1. anatase TiO2 with 1 Er for Ti and 1 F for O in 8 formula units, lowest arrangement found, stress-free, space group Cm, the ideal anatase cell's axes a ≤ b: PBEsol (remark: not checked against measurements) a-axis lattice constant 3.776 Å, b 3.820 Å, cell length c 9.970 Å, unit-cell volume per formula unit (V/Z) 35.95 Å^3, maximum angular distortion of the unit cell from 90° 0.2 degrees
2. wurtzite GaN co-doped with Be (25% of cation sites) and Si (25% of cation sites), fully relaxed Ga₂₄Be₁₂Si₁₂N₄₈ supercell, one special quasi-random structure: HSE06 (remark: not checked against measurements) a-axis lattice constant 3.038 Å, c-axis length 4.931 Å
3. magnesium and silicon co-doped GaN, rocksalt phase, at 12.5% and 12.5% of the cation sites, respectively, fully relaxed Ga₃₆Mg₆Si₆N₄₈ supercell, one special quasi-random structure: LDA (remark: not checked against measurements) a-axis lattice constant 4.161 Å
4. CoNbSi (Pnma, no. 62), cell setting with b < a < c: r2SCAN cell parameter a 6.213 Å, b 3.638 Å, unit cell dimension c 6.997 Å
5. Ca5Pb3 (P63/mcm): r2SCAN cell parameter a 9.418 Å, unit cell dimension c 6.909 Å
6. polar orthorhombic (Pca21) Hf₀.₅Zr₀.₅O₂, (111) thin film under -3% biaxial strain, one quasirandom Hf₁₆Zr₁₆O₆₄ supercell: r2SCAN+rVV10 (remark: not checked against measurements) a-axis lattice constant 5.178 Å, lattice parameter b 4.990 Å, c-axis length 5.016 Å
7. layered hexagonal AlN doped with 25 cat% La, held flat, fully relaxed Al₃₆La₁₂N₄₈ supercell, one special quasi-random structure: PBEsol (remark: not checked against measurements) a-axis lattice constant 3.577 Å, c-axis length 4.451 Å
8. perovskite SrHfO3 with 1 Sr vacancy and 1 O vacancy in 8 formula units, lowest arrangement found, stress-free, space group Pm, pseudocubic axes a ≤ b ≤ c: LDA (remark: not checked against measurements) a-axis lattice constant 4.028 Å, b 4.039 Å, cell length c 4.054 Å, unit-cell volume per formula unit (V/Z) 65.95 Å^3, mean bridging-anion bond angle between neighbouring octahedra 158.0 degrees, maximum angular distortion of the unit cell from 90° 0.6 degrees
9. W (Im3̄m, no. 229): RPBE cell parameter a 3.197 Å [experimental value: a = 3.16 Å (bcc, 298 K)]
10. rutile TiO2 with 2 Sc for Ti and 1 O vacancy in 8 formula units, lowest arrangement found, (110) film at 0% biaxial strain, space group Imm2, the ideal rutile cell's axes a ≤ b: PBEsol (remark: not checked against measurements; for one orientation of the dopants) a-axis lattice constant 4.650 Å, b 4.650 Å, cell length c 3.045 Å, unit-cell volume per formula unit (V/Z) 32.85 Å^3, maximum angular distortion of the unit cell from 90° 3.8 degrees
11. Ni-substituted polar orthorhombic Hf₀.₅Zr₀.₅O₂ with Ni on 6.25% of cation sites and 3.12% of the O sites vacant to compensate it, fully relaxed Hf₁₅Zr₁₅Ni₂O₆₂ supercell, one special quasi-random structure: LDA (remark: not checked against measurements) a-axis lattice constant 5.172 Å, lattice parameter b 4.993 Å, c-axis length 5.026 Å
12. Mg-doped GaN in the planar-constrained layered hexagonal phase (12.5% cation substitution, compensating vacancies at 4.17% of N sites), fully relaxed Ga₄₂Mg₆N₄₆ supercell, one special quasi-random structure: r2SCAN (remark: not checked against measurements) a-axis lattice constant 3.356 Å, c-axis length 4.615 Å
13. wurtzite AlN co-doped with Zn (4.17% of cation sites) and Sn (4.17% of cation sites), fully relaxed Al₄₄Zn₂Sn₂N₄₈ supercell, one special quasi-random structure: HSE06 (remark: not checked against measurements) a-axis lattice constant 3.126 Å, c-axis length 5.010 Å
14. wurtzite AlN co-doped with Mg (16.7% of cation sites) and Ti (16.7% of cation sites), (0001) thin film under +1% biaxial strain, one quasirandom Al₃₂Mg₈Ti₈N₄₈ supercell: LDA (remark: not checked against measurements) a-axis lattice constant 3.200 Å, c-axis length 4.903 Å
15. wurtzite GaN co-doped with Mg (8.33% of cation sites) and Ti (8.33% of cation sites), fully relaxed Ga₄₀Mg₄Ti₄N₄₈ supercell, one special quasi-random structure: r2SCAN (remark: not checked against measurements) a-axis lattice constant 3.211 Å, c-axis length 5.184 Å
16. perovskite phase of SrTiO₃, fully strained (001)-oriented film on CaRuO₃, I4cm symmetry, pseudocubic axes a ≤ b: r2SCAN+rVV10 (remark: not checked against measurements) a-axis lattice constant 3.816 Å, b 3.816 Å, cell length c 3.988 Å, unit-cell volume per formula unit (V/Z) 58.09 Å^3, mean bridging-anion bond angle between neighbouring octahedra 169.8 degrees
17. wurtzite GaN alloyed with Sc at 16.7% of the cation sites, (0001) thin film under 0% biaxial strain, one quasirandom Ga₄₀Sc₈N₄₈ supercell: r2SCAN+rVV10 (remark: not checked against measurements) a-axis lattice constant 3.235 Å, c-axis length 5.196 Å
18. Cs2In3 (I4/mmm): r2SCAN cell parameter a 6.973 Å, unit cell dimension c 16.762 Å [experimental value: a = 6.91, c = 16.512 Å (diffraction)]
19. Ca/F co-substituted rutile TiO₂ (1 Ti-site Ca and 2 O-site F per 16 f.u.), most stable configuration found, cell and ions fully relaxed, P1 symmetry, ideal rutile axes (a ≤ b): PBEsol (remark: not checked against measurements; the rutile cell can't hold a distortion that may lower it) a-axis lattice constant 4.626 Å, b 4.630 Å, cell length c 2.981 Å, unit-cell volume per formula unit (V/Z) 31.92 Å^3, maximum angular distortion of the unit cell from 90° 0.6 degrees
20. Ca-substituted polar orthorhombic ZrO₂ with Ca on 9.38% of cation sites and 4.69% of the O sites vacant to compensate it, fully relaxed Zr₂₉Ca₃O₆₁ supercell, one special quasi-random structure: PBEsol (remark: not checked against measurements; the polar phase is strongly distorted) a-axis lattice constant 5.213 Å, lattice parameter b 5.098 Å, c-axis length 5.118 Å
21. wurtzite ZnO with Mg on 66.7% of the cation sites, (0001) film at +1% biaxial strain, one quasi-random Mg32Zn16O48 cell: r2SCAN (remark: not checked against measurements) a-axis lattice constant 3.296 Å, c-axis length 5.055 Å
22. superlattice of alternating rutile TiO₂ and GeO₂ layers in the (100) orientation, 3/1 cation-layer period, stress-free, P2/m symmetry, axes of the parent rutile cell: LDA (remark: not checked against measurements) a-axis lattice constant 4.523 Å, b 4.517 Å, cell length c 2.898 Å, unit-cell volume per formula unit (V/Z) 29.61 Å^3, maximum angular distortion of the unit cell from 90° 0.2 degrees
23. Sn₃Sc₅ (P6₃/mcm, no. 193): r2SCAN cell parameter a 8.425 Å, unit cell dimension c 6.096 Å [experimental value: a = 8.35, c = 6.055 Å (diffraction)]
24. wurtzite GaN with Sr on 25% of the cation sites and Sn on 25% of the cation sites, stress-free, one quasi-random Ga24Sr12Sn12N48 cell: LDA (remark: not checked against measurements) a-axis lattice constant 3.434 Å, c-axis length 5.455 Å
25. layered hexagonal GaN doped with 4.17 cat% B, held flat, epitaxially strained to the (0001) plane of the wurtzite phase at +2% biaxial strain, single Ga₄₆B₂N₄₈ SQS: r2SCAN+rVV10 (remark: not checked against measurements) a-axis lattice constant 3.214 Å, c-axis length 4.949 Å
26. Li2AgIn (F-43m): RPBE cell parameter a 6.699 Å [experimental value: a = 6.58 Å (X-ray powder diffraction)]
27. ZrAu3 (Pmmn), with the a axis shorter than b: PBEsol cell parameter a 4.7974 Å, b 6.0591 Å, unit cell dimension c 4.8917 Å [experimental value: a = 4.802 Å (polycrystal, X-ray Rietveld refinement, on the paper's own axes)]
28. wurtzite AlN with La on 8.33% of the cation sites, with the dopants filling adjacent basal planes in turn, stress-free, Al44La4N48 cell: HSE06 (remark: not checked against measurements) a-axis lattice constant 3.172 Å, c-axis length 5.096 Å
29. polar orthorhombic (Pca21) ZrO2 with Ce on 12.5% of the cation sites, with the dopants filling adjacent cation planes in turn, normal to the polar phase's c axis, stress-free, Zr28Ce4O64 cell: LDA a-axis lattice constant 5.241 Å, lattice parameter b 5.075 Å, c-axis length 5.087 Å
30. anatase TiO2 with 2 Sn for Ti in 8 formula units, one quasi-random cell, stress-free, space group C2/m, the ideal anatase cell's axes a ≤ b: PBEsol (remark: not checked against measurements) a-axis lattice constant 3.799 Å, b 3.825 Å, cell length c 9.888 Å, unit-cell volume per formula unit (V/Z) 35.93 Å^3
31. wurtzite AlN co-doped with Mg (16.7% of cation sites) and Zr (16.7% of cation sites), (0001) thin film under 0% biaxial strain, one quasirandom Al₃₂Mg₈Zr₈N₄₈ supercell: PBEsol (remark: not checked against measurements) a-axis lattice constant 3.251 Å, c-axis length 5.034 Å
32. polar orthorhombic (Pca21) Hf0.5Zr0.5O2 with Ba on 3.12% of the cation sites and compensating vacancies on 1.56% of the O sites, (111) film at -3% biaxial strain, one quasi-random Zr16Hf15BaO63 cell: LDA (remark: not checked against measurements) a-axis lattice constant 5.150 Å, lattice parameter b 4.949 Å, c-axis length 4.983 Å